Calculated properties

Calculations on La2Hf2O5Se2 (I4/mmm, No. 139) with SevenNet-0 (machine-learned potential) yield a bulk modulus K of 91 GPa.

With DFT (PBEsol), we obtain for KNbS3 (Amm2, No. 38) (-3.6% uniaxial deformation along [001], cell otherwise fixed) (remark: doubtful: the k-mesh, or the interpolation on it, may be too coarse) a ΔE vs. the undeformed cell of 6.569 meV per atom.

Calculations on WRu4NiAl2 (R-3m, No. 166) with DFT (r2SCAN) yield a density of 10.82 g/cm³, a mean NN distance of 2.552 Å, a lattice parameter along the a axis of 4.251 Å, a unit-cell parameter c of 20.62 Å and a mean W-site bond distance (CN = 14) of 2.781 Å.

Calculations on NaBiTi2O6 (R3) with DFT (r2SCAN) yield a hole effective mass mh* harmonically averaged over directions of 2.341 m₀.

With revTPSS, we obtain for Na5AuCl4 (C2/m) a calculated min. direct gap of 2.843 eV.

Calculations on ordered Sn0.5Ge0.5Si2C2 (Cm, No. 8) ((010) in-plane biaxial strain of -2.4%) with DFT (r2SCAN) yield a maximum first-shell bond length around germanium of 2.271 Å and an εzz (z normal to the (010) plane) of 1.719 %.

Calculations on Gd3Pd3AlGa2 (Amm2, No. 38) (at the lattice parameters of Gd3Ni3AlGa2) with DFT (PBEsol) yield a density of states within about 0.2 eV of the Fermi energy of 0.706 states/eV per atom, a spin polarisation of the electronic states near the Fermi level of -4.27 % and a max. atomic spin moment ms of 6.803 Bohr magnetons.

Calculations on In5N3As2 (C2, No. 5) with vdW-DF2 yield a calculated electronic band gap of 0.00 eV.

Calculations on L12 TiCo3 (Pm-3m, No. 221) (+1.5% uniaxial strain parallel to [111]) with DFT (PBEsol) yield a lattice parameter along the a axis of 3.560 Å, a density of 8.273 g/cm³, a mean NN distance of 2.503 Å, a smallest first-neighbour distance of titanium of 2.503 Å, a maximum first-shell bond length around titanium of 2.531 Å and an average strain perpendicular to the loading direction of -0.206 %. When unstrained TiCo3 (Pm-3m) is measured, a = 3.614 Å (diffraction).

With DFT (PBEsol), we obtain for Fe4Co3PtB4 (Amm2, No. 38) an average volume per atom of 9.0 A^3/atom.

Calculations on Nb9AsO25 (P4/n, No. 85) (+3% uniaxial strain parallel to [110]) with hybrid DFT (HSE06) yield a calculated electronic band gap of 3.72 eV.

Calculations on LaFe2CoC (P4/mmm, No. 123) with r²SCAN+rVV10 yield a density of states within about 0.2 eV of the Fermi energy of 0.677 states/eV per atom, a spin polarisation of the electronic states near the Fermi level of -82.00 % and a max. atomic spin moment ms of 2.580 Bohr magnetons.

Calculations on LaCeCu2Sn2 (P-6m2) with DFT (r2SCAN) yield a density of states within about 0.4 eV of the Fermi energy of 0.549 states/eV per atom, a spin polarisation of the electronic states near the Fermi level of 39.53 % and a max. atomic spin moment ms of 1.022 Bohr magnetons.

With hybrid DFT (HSE06), we obtain for HgMn3Se3Te (P3m1, No. 156) (remark: not the ground state) a max. atomic spin moment ms of 4.624 Bohr magnetons.

With DFT (r2SCAN), we obtain for ordered Si0.5Sn0.5 (P3m1, No. 156) ((0001) biaxial strain, ε∥ = -2.25%, ε⊥ = 0) a conduction-band effective mass of 0.26 m₀.

Calculations on C7H4F2Se (P2_1/m, No. 11) (pressure: 1 GPa) with r²SCAN+D4 yield an average volume per atom of 12.4 A^3/atom.

With BLYP, we obtain for Hf5C4P (Immm) (remark: doubtful: it includes the strain energy of another functional's geometry) an enthalpy of formation of -1.00 eV per atom.

Calculations on C4H3F2N (Pbca, No. 61) (pressure: 1 GPa) with PET-OMat-S+D3(BJ) (machine-learned potential) yield an average volume per atom of 10.0 A^3/atom. In experiments on C4H3F2N (Pbca) at ambient pressure, the volume is 10.40 Å³/atom (120 K, diffraction).

With PBEsol+DMFT, we obtain for SrCo2B2 (Fddd, No. 70) a largest screened d-shell local moment in the paramagnetic phase of 0.051 Bohr magnetons, a highest instantaneous on-site magnetic moment of the d electrons of 1.389 Bohr magnetons and a m*/m_band of 1.186.

With DFT (r2SCAN), we obtain for HgInPS (R3m, No. 160) a calculated min. direct gap of 0.440 eV.

With DFT (PBEsol), we obtain for PbPr2Sc2O7 (I4/mmm, No. 139) (pressure: 4 GPa) an average volume per atom of 13.4 A^3/atom.

With LAK, we obtain for Ta2Se3 (P2_1/m, No. 11) ((001) in-plane biaxial strain of -1.5%) a density of states within about 0.2 eV of the Fermi energy of 0.377 states/eV per atom.

Calculations on Fe5CoRh2 (I4/mmm, No. 139) ((001) in-plane biaxial strain of -1.5%) with DFT-LDA yield an average volume per atom of 11.6 A^3/atom.

Calculations on HfMo2VN4 (Cm, No. 8) with N12 (remark: doubtful: it includes the strain energy of another functional's geometry) yield an enthalpy of formation of -0.72 eV per atom.

With hybrid DFT (HSE06), we obtain for tetragonal potassium niobate (under +1.8% shear between [110] and [001]) (remark: doubtful: the cells may differ in a second way, such as a distortion that only some of them made, so their differences needn't come from the stated change) a conduction-band effective mass of 0.52 m₀.

With hybrid DFT (HSE06), we obtain for Mg5TeSe4 (Immm) (-1% biaxial strain in the (100) plane) an average volume per atom of 21.1 A^3/atom.

Calculations on NiSnPd3Al (P-6m2) with LDA+SOC yield a density of states within about 0.2 eV of the Fermi energy of 0.443 states/eV per atom.

With WC, we obtain for HfSn3O8 (P1, No. 1) (at the lattice parameters of HfZr3O8) (remark: doubtful: this method may have relaxed the cell to another structure than the given one) a calculated min. direct gap of 1.611 eV.

Calculations on Be5Fe (F-43m, No. 216) (NM calculation) with mTASK yield a density of states within about 0.4 eV of the Fermi energy of 0.603 states/eV per atom.

With rev-vdW-DF2, we obtain for tin monoxide (SnO) (Pmn2_1, No. 31) (under +4.5% shear between [100] and [001]) a conduction-band effective mass of 0.34 m₀.

Calculations on Be3Zn3S4Te2 (P3m1, No. 156) with hybrid DFT (HSE06) yield a conduction-band effective mass of 0.24 m₀.

With TPSS, we obtain for VMo2 (I4/mmm, No. 139) (remark: doubtful: it includes the strain energy of another functional's geometry) an enthalpy of formation of -0.12 eV per atom.